CdMgC2S6 (space group R-3, rhombohedral), +1% biaxial strain in the (0001) plane
functional: PBEsol
calculated minimum direct band gap: 1.374 eV

alpha-WSi2
functional: MACE-MPA-0 (machine-learned potential)
atomic volume: 14 Å³/atom
experiment: volume = 13.48 Å³/atom (diffraction)

Sc2In (space group P63/mmc, hexagonal), -3.6% biaxial strain in the (10-10) plane
functional: r2SCAN
unit-cell parameter c: 6.062 angstrom
density: 5.129 g/cc
mean nearest-neighbour distance: 2.932 angstrom
shortest In–neighbor distance in the first coordination shell: 2.882 angstrom
longest In–neighbour distance in the first coordination sphere: 3.423 angstrom
lattice strain perpendicular to the (10-10) planes: 2.910 %
experiment: unstrained Sc2In (P63/mmc): a = 5.05, c = 6.3 Å (powder)

ZrTa3Si4 (space group Pmm2, orthorhombic)
functional: PBEsol
remark: doubtful
atomic volume: 16 Å³/atom

HfSiC2 (space group P3m1), -1.5% biaxial strain in the (11-20) plane
functional: PBE
remark: doubtful
relative permittivity εr (electronic contribution, averaged over directions): 13.39
isotropically averaged refractive index n(λ → ∞): 3.659

GaBSb2 (space group P-4m2, tetragonal)
functional: PBE
atomic volume: 24 Å³/atom

HfZrS4 (space group P-3m1), at 4 GPa
functional: SevenNet-0+D3(BJ) (machine-learned potential)
atomic volume: 20 Å³/atom

MoS2, two-dimensional structure, +0.8% uniaxial strain in its plane, at right angles to a shortest lattice vector
functional: LDA
E_strained − E_unstrained: 0.646 meV atom⁻¹
uniaxial stress (tension positive): 1.000 N/m

tetragonal PbO
functional: PBE+D3(BJ)
lowest optical-branch frequency at the BZ center (negative for an imaginary mode): 81.20 cm-1

Sr2BiTaO6 (space group Pmm2)
functional: r²SCAN+rVV10
atomic volume: 16 Å³/atom

Pb3C2Ge (space group P3m1, trigonal)
functional: PBEsol+SOC
atomic volume: 22 Å³/atom

perovskite MgGeO3 (space group Pnma, orthorhombic), +1% biaxial strain in the (001) plane
functional: LAK
harmonic mean of the directional hole effective masses: 1.828 m0

Hf2Zr3MoN6 (space group Cm, monoclinic), -0.75% biaxial strain in the (100) plane
functional: PBE
longest Hf–neighbour distance in the first coordination sphere: 2.312 angstrom
lattice strain perpendicular to the (100) planes: 0.614 %

Nb3TiO8 (space group P2/m, monoclinic), -0.75% uniaxial strain along [001]
functional: PBEsol
longest Nb–neighbour distance in the first coordination sphere: 2.060 angstrom
⟨ε⊥⟩: 0.303 %

Sn2PbSiO8 (space group P2, monoclinic)
functional: SevenNet-0 (machine-learned potential)
ΔEf: -1.6 eV/atom

In7P4As3 (space group Cm, monoclinic), +2.4% biaxial strain in the (001) plane
functional: PBEsol+D3(BJ)
atomic volume: 27 Å³/atom